According to HSE06+D3, WBS<sub>4</sub> (P1, No. 1) has a mean atomic volume of 19.5 Å³ per atom.
At the PBEsol level, Ba<sub>2</sub>Zn (I4/mmm, No. 139) shows a mean atomic volume of 40.2 Å³ per atom.
According to vdW-DF-cx, WMoTe<sub>4</sub> (Pnma, No. 62) has a mean atomic volume of 24.7 Å³ per atom.
According to r2SCAN, Ti<sub>3</sub>MoAl<sub>2</sub> (P-3m1, No. 164) has a mean atomic volume of 15.9 Å³ per atom.
Experiment gives SnSe2 (P-3m1) a volume of 25.74 Å³/atom (diffraction). According to r²SCAN+rVV10, stannic selenide (I4<sub>1</sub>/acd, No. 142) has a mean atomic volume of 30.1 Å³ per atom.
At the r²SCAN+rVV10 level, AgAlF<sub>6</sub> (C2/m, No. 12) shows a mean atomic volume of 15.1 Å³ per atom.
According to r²SCAN+rVV10, NaH<sub>2</sub>S<sub>3</sub> (P1, No. 1) has a mean atomic volume of 19.2 Å³ per atom.
At the r2SCAN level, CrMnPt<sub>2</sub> (P4/mmm, No. 123) shows a mean atomic volume of 14.5 Å³ per atom.
According to r2SCAN, CaAs<sub>2</sub>O<sub>6</sub> (P6<sub>3</sub>/mcm, No. 193) has a mean atomic volume of 11.6 Å³ per atom.
According to r2SCAN, LaHf<sub>2</sub>NbC<sub>2</sub>N<sub>2</sub> (R-3m, No. 166) has a mean atomic volume of 13.0 Å³ per atom.
At the HSEsol level, Ba<sub>24</sub>In<sub>15</sub>SbP<sub>32</sub> (P1, No. 1) shows a mean atomic volume of 29.4 Å³ per atom.
According to r2SCAN, Fe<sub>5</sub>Pt<sub>4</sub> (C2/m, No. 12) has a mean atomic volume of 13.8 Å³ per atom.
According to r²SCAN+rVV10, Sr<sub>3</sub>SnO (R-3m, No. 166) has a mean atomic volume of 27.3 Å³ per atom.
At the r2SCAN level, Na2Li2Zn3S5 (R3m) shows a mean atomic volume of 18.4 Å³ per atom.
According to r2SCAN, Sc<sub>4</sub>Nb<sub>4</sub>F<sub>27</sub> (P-1, No. 2) has a mean atomic volume of 13.8 Å³ per atom.
According to r²SCAN+D4, Ta<sub>5</sub>SeS<sub>2</sub> (Pm, No. 6) has a mean atomic volume of 19.2 Å³ per atom.